First-principles data

At the r2SCAN level, Ga₄RhNi₂La [R-3m, rhombohedral] shows a L* value of 76, an a* of 2, a yellowness (b*) of -1 and a metric chroma C*ab of 2.
According to r2SCAN, KEuSe₂O₈ [P-1, triclinic] has a Js of 0.39 T.
At the r2SCAN+rVV10 level, LiAlPo2 [I-42d] shows an Al quadrupolar coupling magnitude of 0.685 MHz, a highest pure quadrupole resonance frequency of aluminum of 0.205 MHz, an electric field gradient Vzz at Po of -64.7 ×10²¹ V/m² and an asymmetry parameter η of the Po EFG tensor of 0.71.
According to r2SCAN+rVV10, PtY₆Te₃Se₂ [C2/m, monoclinic] has a bulk modulus −V(∂P/∂V) of 67.6 GPa.
At the r2SCAN+rVV10 level, Ba2Pd4GeBi3 [P-4m2] shows a volume-normalized absorption cross section of a small nanosphere in water (400–700 nm) of 28 μm²/μm³ and a volume-normalized absorption cross section of a small nanosphere in water (700–1350 nm) of 6.8 μm²/μm³.
According to r2SCAN, In₈Ag₄La [I4/mmm, tetragonal] (remark: metallic, and in good metals electrons carry most of the heat) has a K/μ of 3.52, a P-wave velocity VP of 3.26 km s⁻¹, a vt of 1.48 km s⁻¹, a vm of 1.67 km s⁻¹, a Debye temp. of 175 K and a theoretical minimum κL of 0.43 W/m-K.
At the r2SCAN level, SnAlPt₂Sr [P2₁/m, monoclinic] shows a Pt 5d electron count per atom (filled states) of 9.2, a Pt 5d-band center vs. EF (occupied states) of -3.52 eV, an Al 3p electron count per atom (filled states) of 2.2, an Al 3p-band center vs. EF (occupied states) of -3.25 eV, a Sn 5s electron count per atom (filled states) of 1.5 and a Sn 5s-band center vs. EF (occupied states) of -7.86 eV.
At the HSE06 level, ordered HfSe₁.₅S₀.₅ [Pmn2₁, orthorhombic] shows a theoretical smallest valence-to-conduction band separation at the same k-point of 1.34 eV, a theoretical Eg^SOC of 1.13 eV and a theoretical lowest direct energy gap with spin–orbit effects of 1.19 eV. Measurements on HfSe1.5S0.5 (alloy, P-3m1) find a band gap of 1.35 eV (300 K, optical absorption edge).
At the r2SCAN level, Al₃Zn₂Sr [P6/mmm, hexagonal] shows a ρλ figure of merit along the worst transport axis of 11.3 ×10⁻¹⁶ Ω m².
According to r2SCAN, Zn₂La₂Si₃ [Cmcm, orthorhombic] has a formation energy per atom of -0.57 eV per atom.
According to r2SCAN, NbTa₂Ge₆ [C222, orthorhombic] has a mean imaginary part of the interband dielectric function from 800 to 2500 nm of 27.
According to r2SCAN, Mg2Pd8Se [Immm] has an average QTAIM charge of Mg of 1.61 e, an average QTAIM charge of Pd of -0.39 e and an average QTAIM charge of Se of -0.07 e.